PBE gives rhombohedral FePt₂Ni₄ (R3̄m, No. 166) a formation enthalpy of -0.01 eV/atom.

LDA gives W3MoSe8 (P-6m2) a computed lowest direct bandgap of 1.294 eV.

r2SCAN gives monoclinic Zn₂CdHgTe₄ (Cm, No. 8) (remark: doubtful: it includes the strain energy of another functional's geometry) a formation enthalpy of -0.46 eV/atom.

PBEsol gives cubic MnFe₂Si (Fm3̄m, No. 225) a formation enthalpy of -0.42 eV/atom.

PBE gives tetragonal Lu₁₂FeNi₂Al₂ (I4/mmm, No. 139) a maximum local spin moment of 0.020 μ_B.

Experimentally, unstrained WN (P-6m2) has a volume of 10.23 Å³/atom (diffraction). WC predicts that delta-tungsten mononitride (ε_biax = -1% in the (0001) plane) has a V/N of 10.1 Å^3/atom.

HSE06@PBE gives orthorhombic Zr₃HfO₈ (Pmm2, No. 25) a computed band-gap energy of 6.18 eV.

LAK gives rhombohedral Pd₅BiSn (R3m, No. 160) a computed band-gap energy of 0.00 eV.

PBE+D3(BJ) predicts that trigonal Mo₄SSe₇ (P3m1, No. 156) (ε_biax = +0.5% in the (0001) plane) has a unit-cell edge length a of 3.275 Å, a lattice constant c of 25.21 Å, a mass per unit volume of 6.871 g/cm^3, a mean NN distance of 2.509 Å, a shortest bond length from Se to its first coordination sphere of 2.525 Å and a maximum first-shell Se–neighbour separation r_max of 2.534 Å.

PBE gives tetragonal PbSi₉ (I4̄, No. 82) a computed lowest direct bandgap of 1.035 eV.

PW91 predicts that hexagonal AsVSe₄ (P6̄m2, No. 187) has a net spin moment of 0.15 Bohr magnetons per atom.

Experimentally, CuMnSb (cubic, F-43m) has an ordered moment of 3.9 μB (for Mn, 4.2 K). PBE gives CuMnSb (I-4m2) an electronic density of states near the Fermi level (within about 0.4 eV) of 0.376 states/eV per atom and a maximum local spin moment of 3.806 μ_B.

PBEsol predicts that trigonal InGa₃Sb₄ (P3m1, No. 156) has a V/N of 30.0 Å^3/atom.

PBE predicts that a two-dimensional structure of Hf₃S₄Se₂ (ε_biax = -0.75% in plane) has a harmonic mean of the directional hole effective masses of 0.217 m_e, a ΔE vs. the undeformed cell of 1.710 meV atom⁻¹ and a mean in-plane 2D stress (positive = tensile) of -0.705 N/m.

PBE+D3(BJ) gives trigonal W₂Mo₂Se₇Te (P3m1, No. 156) a formation enthalpy of -0.55 eV/atom.

GLLB-SC predicts that CdHg5Te6 (C2) has a computed band-gap energy of 1.05 eV.

MACE-MPA-0 (machine-learned potential) predicts that orthorhombic PbZrCl₆ (Pmma, No. 51) (remark: doubtful: it includes the strain energy of another functional's geometry) has a formation enthalpy of -1.37 eV/atom.

PBE gives Sn2HfGeP4 (Cm) a formation enthalpy of -0.07 eV/atom.

PBE gives monoclinic Pb₆SeS₅ (C2/m, No. 12) (ε_biax = +1.5% in the (010) plane) a V/N of 28.1 Å^3/atom.

r2SCAN+D3(BJ) gives AlB2N2P (Cm) a V/N of 11.2 Å^3/atom.

PBEsol predicts that monoclinic SnGe₂Si₃N₈ (Pm, No. 6) (at a pressure of 15 GPa) (remark: without LO-TO splitting) has a maximum zone-center phonon frequency (no LO-TO splitting) of 1041 cm-1.

GW (G₀W₀@PBE) predicts that trigonal GaBNP (P3m1, No. 156) has a computed lowest direct bandgap of 1.325 eV.

HSE06 predicts that In4PAs3 (P-43m) (+1.6% uniaxial strain along [111], other dimensions held) has a computed band-gap energy of 0.30 eV.

rev-vdW-DF2 predicts that triclinic YSc₂AlN₄ (P1, No. 1) (P1-ordered, unlike-pair fraction 50%) (remark: doubtful: it includes the strain energy of another functional's geometry) has an E − E(Cm order, 54% unlike pairs) of 13.67 meV atom⁻¹.